Simulation summary

compound & symmetry & case & theory & volume per atom [Å³/atom] & observed \\
\hline
tetragonal SrAgO$_{2}$ & P4/mmm & -0.8% [001] uniaxial strain & HISS & 14.5 & - \\
trigonal HfTi$_{2}$MoN$_{4}$ & P3m1 & - & PBEsol & 9.9 & - \\
SrPbSSe & R3m & - & PET-OMAD-S (machine-learned potential) & 27.8 & - \\
LiCdPS4 & I-4 & - & r2SCAN & 23.6 & - \\
tetragonal TiRh$_{2}$Ge$_{2}$ & I4/mmm & - & PET-OMat-S (machine-learned potential) & 16.3 & - \\
monoclinic CaMnSe$_{2}$O$_{8}$ & C2/m & - & HSE06 & 14.4 & - \\
Te & P3121 & - & PBEsol & 32.0 & volume = 34.00 Å³/atom (diffraction) \\
cubic MnIrCo$_{4}$ & F-43m & - & SevenNet-l3i5 (machine-learned potential) & 11.9 & - \\
Y2TiMoO8 & I-4, no. 82 & - & AM05 & 12.0 & - \\
tetragonal ordered Mg$_{0.5}$Zn$_{0.5}$S & I-42d & - & PBEsol & 20.8 & - \\
orthorhombic Cs$_{2}$SiP$_{2}$ & Ibam & - & PBEsol+D3(BJ) & 30.0 & volume = 32.66 Å³/atom (diffraction) \\
triclinic Sn$_{3}$As$_{2}$SeS$_{5}$ & P1 & - & PET-OMat-S (machine-learned potential) & 26.5 & - \\